Simulation summary

Formula  Symmetry  Case  Functional  Remark  Result  expt.
YNiCuSi2  I-4m2  -  DFT (PBEsol)  -  formation energy -0.79 eV atom⁻¹  -
K2V2Br5Cl  Amm2, no. 38  lattice parameters set to Rb2V2Br5Cl values  vdW-DF2  -  highest spin magnetic moment among all atomic sites 2.628 Bohr magnetons  -
HgZn5Se2Te4  P3m1, no. 156  -  DFT (PBEsol)  without LO-TO splitting  highest phonon wavenumber at q = 0 (without LO–TO splitting) 227 1/cm  -
NaLuSb2O6  R3, no. 146  -  WC  doubtful: it relaxed to a cell whose proportions differ from the given one's by over 8%  hole eff. mass (directional harmonic avg.) 1.538 m0  -
Ga3AlSb3As  Pm, no. 6  -  mBJ  -  electron effective mass 0.07 m0  -
sodium lithium vanadium sulfide (NaLiV2S4)  P-3m1, no. 164  -  DFT (r2SCAN)  -  electron effective mass 0.89 m0  -
tin titanium selenide (Sn2TiSe6)  C2/m, no. 12  -  rVV10  -  average Sn-site bond length (6 nearest neighbors) 2.777 angstrom  -
BaAl2O4 (barium aluminum oxide)  P6322, no. 182  -  GLLB-SC  -  theoretical band gap Eg 7.78 eV  BaAl2O4 (P63): optical gap 6.5 eV (roughly, at 10 K, by ultraviolet excitation spectroscopy, on a powder)
intermetallic Ru3PtCu2Al6  I4mm, no. 107  -  PET-MAD-S 1.6 (machine-learned potential)  doubtful: the cell and its end members may not have kept one structure  mixing energy relative to Ru2CuAl3 and Pt2CuAl3 in the P4/mmm structure -30.48 meV per atom  -
lithium scandium selenide (LiScSe2)  P-3m1, no. 164  -  WC  -  hole eff. mass (directional harmonic avg.) 0.358 m0  -
potassium mercury aluminum sulfide (KHg2AlS4)  I222, no. 23  -  PET-MAD-S 1.6 (machine-learned potential)  -  formation energy -0.89 eV atom⁻¹  -
Lu2SiSe  P4/mmm, no. 123  -  HISS+SOC  -  electronic DOS in a window of about ±0.2 eV centered on the Fermi energy 0.126 states/eV per atom  -